GeBi2Te4 (space group R-3m), Y_Bi defect, Y doping level: 12.5% by HSE06 => calculated max. energy gap near EF 1.272 eV, calculated occupied-unoccupied gap 1.272 eV; vs experiment: undoped GeBi2Te4 (trigonal, R-3m): band gap 0.19 eV
HfGeO4 (space group I4_1/a), Y_Hf defect, sublattice concentration 1/4 by HSE06 (remark: doubtful: a hybrid seldom loses a moment, so this one has probably kept a false state from its start) => calculated max. energy gap near EF 5.947 eV, calculated occupied-unoccupied gap 0.000 eV, total spin moment ms of the cell 0.000 μB, maximum atom-resolved spin moment 0.000 μB
Ga5AlP5As (space group P1) by HSE06 => calculated max. energy gap near EF 1.255 eV, calculated occupied-unoccupied gap 1.255 eV
Ge4SSeTe2 (space group R3m), I_Te defect (site 1 of 2), sublattice concentration 1/8 by r²SCAN+rVV10 => calculated max. energy gap near EF 0.414 eV, calculated occupied-unoccupied gap 0.000 eV
chalcopyrite CdGeAs2, Ca_Cd defect, sublattice concentration 1/10 by PBE0-1/3 => calculated max. energy gap near EF 1.603 eV, calculated occupied-unoccupied gap 1.603 eV; vs experiment: undoped CdGeAs2 (I-42d): band gap 0.53 eV
RbBeCl3 (space group C2/m, #12), K incorporated on the Rb sublattice, on 1 of 6 sublattice sites by PBEsol => calculated max. energy gap near EF 5.592 eV, calculated occupied-unoccupied gap 5.592 eV
tetradymite-type Sb2SeTe2 (space group R-3m), Ti_Sb defect, sublattice concentration 1/14 by rVV10 (remark: doubtful: the moment doesn't fit the electron count, so bands are partly filled on this k-mesh) => calculated max. energy gap near EF 0.296 eV, calculated occupied-unoccupied gap 0.000 eV; vs experiment: undoped Sb2SeTe2 (R-3m): band gap 0.34 eV (296 K, optical transmission)
Cd4HgZnSe6 (space group P3m1), neutral Cd_Hg defect, supercell size: 48 atoms by HSE06 => calculated max. energy gap near EF 1.190 eV, calculated occupied-unoccupied gap 1.190 eV
monoclinic HfO2 (space group P21/c) by mBJ => calculated max. energy gap near EF 5.664 eV, calculated occupied-unoccupied gap 5.664 eV; vs experiment: band gap 5.7 eV (monoclinic)
Ca2HfThBr12 (space group Pmm2), neutral Br vacancy (site 8 of 8), 32-atom cell by HSE03 => calculated max. energy gap near EF 1.689 eV, calculated occupied-unoccupied gap 0.476 eV, total spin moment ms of the cell 1 μB, maximum atom-resolved spin moment 0.208 μB
GaAl4BN6 (space group P3), neutral Vac_B defect, supercell size: 72 atoms by evGW0@r²SCAN => calculated max. energy gap near EF 2.897 eV, calculated occupied-unoccupied gap 2.064 eV
AgAlS2 (space group R-3m), Cu_Ag defect, Cu doping level: 14.3% by revM06 => calculated max. energy gap near EF 4.181 eV, calculated occupied-unoccupied gap 4.181 eV; vs experiment: undoped AgAlS2 (I-42d): band gap 3.13 eV (single crystal, room-temperature gap)
Tl2PtCl5Br (space group I4mm), neutral Vac_Br defect, supercell size: 36 atoms by HSE06 => calculated max. energy gap near EF 2.179 eV, calculated occupied-unoccupied gap 2.179 eV, total spin moment ms of the cell 1 μB, maximum atom-resolved spin moment 0.496 μB
Ga7P2As5 (space group I-4m2), neutral Vac_As defect (site 2 of 3), supercell size: 28 atoms by HSE06 (remark: doubtful: a missing or small moment may come from starting with too little spin, or none) => calculated max. energy gap near EF 0.339 eV, calculated occupied-unoccupied gap 0.000 eV, total spin moment ms of the cell 0.000 μB, maximum atom-resolved spin moment 0.000 μB
Na4HF3 (space group Pm-3m), Li_Na defect (next to 4 F and 2 H), sublattice concentration 1/16 by HISS => calculated max. energy gap near EF 7.476 eV, calculated occupied-unoccupied gap 7.476 eV
CaSn3S4 (space group Cmmm), Br substituting for S (next to 2 Ca and 4 Sn), 1 in 16 by HSE06 => calculated max. energy gap near EF 0.274 eV, calculated occupied-unoccupied gap 0.000 eV